Calculated properties

crystal & symmetry & functional & remark & atomic volume [Å3/atom] & measured \\
\hline
L12 TiPt$_{3}$ & Pm$\bar{3}$m, cubic & PET-OMat-S (machine-learned potential) & - & 15.3 & volume = 14.80 Å³/atom (diffraction) \\
Ga4P3N & P-43m & DFT (PBE) & - & 18.3 & - \\
Mo1 Ti1 & Cmmm, orthorhombic & EAM (force field) & doubtful: it relaxed to a cell whose proportions differ from the given one's by over 8% & 16.5 & - \\
Sc2InN3 & Immm & MACE-MPA-0 (machine-learned potential) & - & 11.9 & - \\
BiSb3SeTe5 & Cm & PBE+D3(BJ) & - & 31.1 & - \\
Mg3CdO4 & P3m1 & AM05 & - & 13.3 & - \\
CdPb & P-6m2 & PW91 & - & 28.1 & - \\
InGaC3N6 & R3c & PET-MAD-S 1.6 (machine-learned potential) & - & 12.5 & - \\
Ga3 O6 Sc1 & R$\bar{3}$, rhombohedral & MACE-MPA-0+D3(BJ) (machine-learned potential) & - & 10.8 & - \\
InGaN2 & R3m & DFT (PBEsol) & - & 13.4 & - \\
Al2InAs2Sb & I-4m2 & DFT (PBEsol) & - & 26.7 & - \\
Mg6 S1 Se2 Te3 & P$\bar{6}$2m, hexagonal & PET-OMAD-S (machine-learned potential) & - & 22.5 & - \\
η-AuSn$_{4}$ & Ccce, orthorhombic & DFT (PBEsol) & - & 24.9 & AuSn4 (Aea2): volume = 24.84 Å³/atom (diffraction) \\
C1 N2 Ti3 & Immm, orthorhombic & PET-OMAD-S (machine-learned potential) & - & 9.5 & - \\
Ba1 Eu1 O2 & P4/mmm, tetragonal & DFT (PBE) & - & 19.1 & - \\
Al2 Ga1 Rh3 Th3 & Amm2, orthorhombic & DFT (r2SCAN) & - & 20.4 & - \\
Li2BrCl & P4/mmm & DFT (r2SCAN) & - & 18.8 & - \\
MoGeSi & I4mm & DFT (PBE) & - & 14.4 & - \\
Ga2 In1 N3 & Cmc2$_{1}$, orthorhombic & DFT (PBE) & - & 13.1 & - \\
disilicon carbide & Pm, monoclinic & DFT (PBEsol) & - & 13.1 & - \\
Al2 In1 O6 Sc1 & P2$_{1}$/c, monoclinic & MACE-MPA-0 (machine-learned potential) & - & 11.2 & - \\
AuInSn & C2/m & DFT (PBE) & - & 24.8 & - \\
rutile-type zirconia & - & rigid-ion Morse (force field) & - & 12.8 & ZrO2 (P21/c): volume = 11.72 Å³/atom (diffraction) \\
CsCl-type ruthenium aluminide & - & DFT (PBE) & - & 13.5 & volume = 13.39 Å³/atom (diffraction) \\
cobalt & Fm$\bar{3}$m, cubic & MEAM (force field) & - & 11.1 & volume = 11.13 Å³/atom (291 K, diffraction) \\
O8 Si2 Sn1 W1 & I$\bar{4}$m2, tetragonal & DFT (PBE) & - & 11.0 & - \\
PbSnCl4 & R-3m & DFT (PBEsol) & - & 26.9 & - \\
Ti2Sn2S7Se & Cm & PBE+D3(BJ) & - & 20.8 & - \\
rock salt zirconium carbide & - & PET-OMAD-S (machine-learned potential) & - & 12.7 & volume = 12.98 Å³/atom (298 K, diffraction) \\
ordered Si$_{0.5}$Sn$_{0.5}$ & Cm, monoclinic & DFT (PBEsol) & - & 26.7 & - \\
ScSbSeTe2 & R3m & PBE+D3(BJ) & - & 28.1 & - \\
KO3Cl phase II & R3m & DFT (PBE) & doubtful: it relaxed to a cell whose proportions differ from the given one's by over 8% & 18.3 & KO3Cl (P21/m): volume = 17.05 Å³/atom (diffraction) \\